First-principles data

Within LDA, rhombohedral AgNi (R3̄m, No. 166) is found to have a ΔH_f of 0.3 eV/atom.
chalcopyrite BeSiAs₂ (I4̄2d, No. 122) was studied in PBE, where its orientationally averaged effective hole mass (harmonic average) equals 0.218 mₑ.
As measured, unstrained SiO2 (P42/mnm) has an optical gap of 8.75 eV (single crystal, 290 K, optical absorption threshold). high quartz (SiO₂) (ε_biax = +0.8% in the (101̄0) plane) was studied in HSE06@PBE, where its computed smallest valence-to-conduction band gap at the same k-point equals 7.510 eV.
Within PBE, tetragonal ordered Ba₀.₅Sr₀.₅Bi₃ (P4/mmm, No. 123) (uniaxial strain ε = -3% along [100]) (remark: doubtful) is found to have a strain-induced change in total energy of 1.127 meV atom⁻¹.
In the lab, NiAl (Pm-3m) shows a volume of 11.96 Å³/atom (diffraction). Within r2SCAN, B2 NiAl (Pm-3m) is found to have a volume per atom of 12 Å3/atom.
Within RPBE, trigonal MgSnSeTe (P3m1, No. 156) is found to have a volume per atom of 36 Å3/atom.
Within PBE, orthorhombic ordered In₀.₂Ga₀.₈Sb (Imm2, No. 44) is found to have a ΔH_f of -0.1 eV/atom.
Ta2Zr3C5 (P-6m2) was studied in revTPSS, where its computed band gap equals 0.0 eV.